Simulation summary

[PBEsol] orthorhombic TaNi3 in Pmmn, -2% [100] uniaxial strain: volume = 12 Å³ per atom [lab value: unstrained TaNi3 (Pmmn): volume = 12.34 Å³/atom (diffraction)]
[PBEsol] Mg2YTaO6 in R3: volume = 12 Å³ per atom
[PBEsol] CoCrRhSe4 in Cm, spins parallel: volume = 17 Å³ per atom
[PBEsol] CdMgS2 in Cmc21: volume = 22 Å³ per atom
[r2SCAN+rVV10] tetragonal LaRuAuGa2 in P4/nmm: volume = 20 Å³ per atom
[PBEsol] lonsdaleite germanium: volume = 23 Å³ per atom [lab value: Ge (Fd-3m): volume = 22.64 Å³/atom (298 K, diffraction)]
[r2SCAN] hexagonal gadolinium trihydride in P63/mmc, -1% (0001) biaxial strain: volume = 10 Å³ per atom [lab value: unstrained GdH3 (P-3c1): volume = 10.13 Å³/atom (diffraction)]
[r2SCAN] tetragonal tantalum phosphide in I41md, +1% [001] uniaxial strain: volume = 16 Å³ per atom
[PET-OMat-S (machine-learned potential)] rhombohedral TiSi4C5 in R3m, -1% [1-100] uniaxial strain: volume = 11 Å³ per atom
[BEEF-vdW] D019 Mn3Sn: volume = 15 Å³ per atom [lab value: volume = 15.77 Å³/atom (diffraction)]
[LDA] L12 YPd3: volume = 16 Å³ per atom [lab value: volume = 16.83 Å³/atom (diffraction)]
[WC] Sc4In3N7 in I4/mmm, at 12 GPa: volume = 11 Å³ per atom
[PBEsol] trigonal NbNi2Ag3Al2 in P3m1: volume = 15 Å³ per atom
[rVV10] hexagonal niobium ditelluride in P-6m2, -1% [1-100] uniaxial strain: volume = 28 Å³ per atom [lab value: unstrained NbTe2 (C2/m): volume = 26.20 Å³/atom (diffraction)]
[r2SCAN] monoclinic Ag4Sn in C2/m, +1.2% (100) biaxial strain: volume = 19 Å³ per atom
[LDA] cubic CaInBr6 in Fm-3m: volume = 39 Å³ per atom